{"compound": "trigonal GeO₈Si₃", "space_group": "P3m1, trigonal", "method": "r2SCAN", "calculated E_gap [eV]": 5.4}
{"compound": "tetragonal Au₂Mn", "space_group": "I4/mmm, tetragonal", "system": "at 5 GPa", "method": "CHGNet 0.3.0 (machine-learned potential)", "remark": "without LO-TO splitting", "maximum zone-center phonon frequency (no LO-TO splitting) [cm⁻¹]": 151}
{"compound": "monoclinic GeO₄Si", "space_group": "C2, monoclinic", "system": "-3.6% biaxial strain in the (001) plane", "method": "vdW-DF-cx", "remark": "doubtful", "hole effective mass mh* harmonically averaged over directions [m_0]": 3.443}
{"compound": "hexagonal CuIn₂Ni₃", "space_group": "P6̄m2, hexagonal", "method": "PBE", "formation energy per atom [eV atom⁻¹]": 0.0}
{"compound": "cubic AgAl₅Se₈", "space_group": "F4̄3m, cubic", "method": "RPBE", "formation energy per atom [eV atom⁻¹]": -0.8}
{"compound": "CaBe2Ge2-type As₂LaNi₂", "system": "-1.2% biaxial strain in the (001) plane", "method": "PBE", "calculated E_gap [eV]": 0.0}
{"compound": "PtTi", "space_group": "P213", "method": "r2SCAN", "mean NN distance [Å]": 2.630, "a [Å]": 5.058, "average distance from the Ti site to its 7 nearest neighbors [Å]": 2.703}
{"compound": "tetragonal RuTa", "space_group": "P4/mmm, tetragonal", "system": "started as Cmmm", "method": "PBE", "remark": "doubtful: it includes the strain energy of another functional's geometry", "energy relative to the P4/mmm phase [meV atom⁻¹]": 0.64}
{"compound": "trigonal MgO₄Zn₃", "space_group": "P3m1, trigonal", "system": "+2.4% biaxial strain in the (0001) plane", "method": "rigid-ion Morse (force field)", "V/N [Å3/atom]": 12}
{"compound": "LuFeBC", "space_group": "P4mm", "method": "r2SCAN", "remark": "doubtful: it includes the strain energy of another functional's geometry", "formation energy per atom [eV atom⁻¹]": -0.2}
{"compound": "monoclinic As₄CaNi₄Sr", "space_group": "C2/m, monoclinic", "system": "+2% uniaxial strain along [100]", "method": "PBEsol", "largest As–ligand distance in the first coordination shell [Å]": 2.731, "mean lateral strain ε_lat [%]": -0.472}
{"compound": "SSeV", "system": "atomically thin sheet, on the lattice of MoSSe", "method": "PBEsol", "remark": "doubtful", "E_vac − EF [eV]": 5.8}
{"compound": "GeSe", "system": "atomically thin sheet", "method": "PBE", "E_vac − E_VBM [eV]": 4.5}
{"compound": "tetragonal GeO₆PbSr₂", "space_group": "P4/mmm, tetragonal", "method": "MACE-MPA-0 (machine-learned potential)", "formation energy per atom [eV atom⁻¹]": -2.0}
{"compound": "monoclinic S₂Se₂SnTi", "space_group": "Pm, monoclinic", "system": "on the lattice of ZrSnS2Se2", "method": "PBE+D3(BJ)", "mean NN distance [Å]": 2.530, "average distance from the Ti site to its 6 nearest neighbors [Å]": 2.546}
{"compound": "GeSn3O8", "space_group": "C2/m", "method": "PBEsol", "hole effective mass mh* harmonically averaged over directions [m_0]": 1.462, "G_VRH [GPa]": 96.14, "VRH-averaged elastic modulus E [GPa]": 248.0, "VRH Poisson's ratio": 0.290, "longitudinal wave speed cL in a polycrystal [km/s]": 6.947}
{"compound": "tetragonal MnO₅W", "space_group": "P4/n, tetragonal", "method": "r2SCAN", "highest spin moment of any atom [Bohr magnetons]": 2.880}
{"compound": "orthorhombic O₅SiW", "space_group": "Amm2, orthorhombic", "method": "PBEsol", "V/N [Å3/atom]": 11}
{"compound": "cubic O₂Pr", "space_group": "Fm3̄m, cubic", "experiment": "volume 13.08 Å³/atom (diffraction)", "method": "PBE", "V/N [Å3/atom]": 16}
{"compound": "orthorhombic HfSi₄Ta₂Ti", "space_group": "Pmmm, orthorhombic", "system": "at 10 GPa", "method": "PW91", "electronic density of states near the Fermi level (within about 0.2 eV) [states/eV per atom]": 0.460}
{"compound": "NaLiTa2O6", "space_group": "R3", "method": "rSCAN", "remark": "doubtful: it includes the strain energy of another functional's geometry", "formation energy per atom [eV atom⁻¹]": -2.9}
{"compound": "PbNb2O6", "space_group": "R3", "system": "+1.5% biaxial strain in the (0001) plane", "method": "PBEsol", "remark": "doubtful", "hole effective mass mh* harmonically averaged over directions [m_0]": 2.255}
{"compound": "monoclinic Cd₄SSeTe₂", "space_group": "Pm, monoclinic", "method": "PET-MAD-S 1.6 (machine-learned potential)", "V/N [Å3/atom]": 31}
{"compound": "ZrS2", "system": "sheet", "method": "HSE06@PBE", "calculated Eg (direct) [eV]": 2.861}
{"compound": "hexagonal Co₆MoTi", "space_group": "P6̄m2, hexagonal", "system": "+2.4% biaxial strain in the (0001) plane", "method": "EAM (force field)", "V/N [Å3/atom]": 13}
{"compound": "tetragonal Ge₃NbSi₃W₂", "space_group": "I4mm, tetragonal", "system": "-2% biaxial strain in the (100) plane", "method": "PET-OMAD-S (machine-learned potential)", "V/N [Å3/atom]": 14}
{"compound": "trigonal CrMo₂N₆Ta₃", "space_group": "P3m1, trigonal", "method": "PBE", "remark": "doubtful: it includes the strain energy of another functional's geometry", "formation energy per atom [eV atom⁻¹]": -0.6}
{"compound": "GeZrBi2Br2", "system": "sheet", "method": "PBEsol", "E_vac − EF [eV]": 4.3}
{"compound": "rhombohedral Al₇Au₃La", "space_group": "R3̄c, rhombohedral", "method": "MACE-MPA-0 (machine-learned potential)", "bulk elastic modulus [GPa]": 109}
{"compound": "triclinic Pb₁₁Si", "space_group": "P1, triclinic", "method": "PET-OMat-S (machine-learned potential)", "V/N [Å3/atom]": 31}
{"compound": "monoclinic IrTe₂", "space_group": "C2/m, monoclinic", "system": "+1% biaxial strain in the (001) plane", "method": "PET-MAD-S 1.6 (machine-learned potential)", "energy difference ΔE with respect to the unstrained lattice [meV atom⁻¹]": 2.547, "average of the two in-plane principal stresses (tension taken as positive) [GPa]": 1.639}
{"compound": "tetragonal GeS₂Sn", "space_group": "P4/nmm, tetragonal", "method": "LDA", "V/N [Å3/atom]": 22}